Simulation summary

* Li$_2$NaAs (Fm$\bar{3}$m): DFT-LDA mean electron mass 0.29 m_e
* CuAu-ordered AlGaAs$_2$, uniaxial [001] strain of +1.6%: GGA-PBEsol (remark: doubtful) mean electron mass 0.07 m_e
* GaAl2AsSb2 (Cm): DFT-LDA mean electron mass 0.18 m_e
* Ca3Ga3Sn2GeH3 (R3): GGA-PBEsol (remark: doubtful) mean electron mass 0.19 m_e
* CaI$_2$ (Pnnm): GGA-PBEsol mean electron mass 0.63 m_e
* Zn$_2$MgS$_3$ (I$\bar{4}$m2): GLLB-SC mean electron mass 0.24 m_e
* ZnO (F-43m), +2.4% uniaxial strain along [110]: r²SCAN mean electron mass 0.18 m_e; vs observed: unstrained ZnO (phase not stated): electron mass 0.27 m_e (4 K)
* SrCAs$_2$ (R$\bar{3}$m): GLLB-SC (remark: doubtful) mean electron mass 0.96 m_e
* B$_3$As$_2$Sb (P3m1): GGA-PBEsol mean electron mass 0.30 m_e
* PbMg$_3$Se$_4$ (P$\bar{4}$3m): rev-vdW-DF2 mean electron mass 0.44 m_e
* 3C-SiC, uniaxial [110] strain of -2.4%: r²SCAN mean electron mass 0.29 m_e; vs observed: unstrained SiC (zincblende, F-43m): electron mass 0.31 m_e
* AlInP$_2$ (P3m1), under biaxial strain of -1.6% in the (0001) plane: PBE+SOC mean electron mass 0.37 m_e
* NaTaN2 (R-3m): r²SCAN mean electron mass 0.61 m_e
* α-BeSO$_4$, under biaxial strain of +2.4% in the (001) plane: DFT-LDA mean electron mass 0.62 m_e
* rhombohedral NaN$_3$: GGA-PBEsol mean electron mass 1.47 m_e
* MgIn2S4 (Fd-3m): MS2 mean electron mass 0.39 m_e
* zincblende BN, under biaxial strain of +2% in the (001) plane: DFT-LDA mean electron mass 0.39 m_e
* GaScYN$_3$ (P3m1): DFT-LDA mean electron mass 0.34 m_e
* tetragonal BaO$_2$, external pressure of 2.5 GPa: r²SCAN mean electron mass 0.53 m_e
* KLaS2 (R-3m), at 4.5 GPa: rVV10 mean electron mass 0.56 m_e
* In3BP4 (P-43m): DFT-LDA mean electron mass 0.28 m_e
* Cd$_3$BaF$_8$ (Pm$\bar{3}$m): GGA-PBEsol mean electron mass 0.43 m_e
* 2H-ZnS, (0001) plane strained biaxially by +3%, remaining dimensions unchanged: GLLB-SC mean electron mass 0.20 m_e; vs observed: unstrained ZnS (P63mc): electron mass 0.28 m_e (experimental value quoted from Madelung's 1992 compilation)
* Al$_2$ScN$_3$ (P3m1): GGA-PBE mean electron mass 1.07 m_e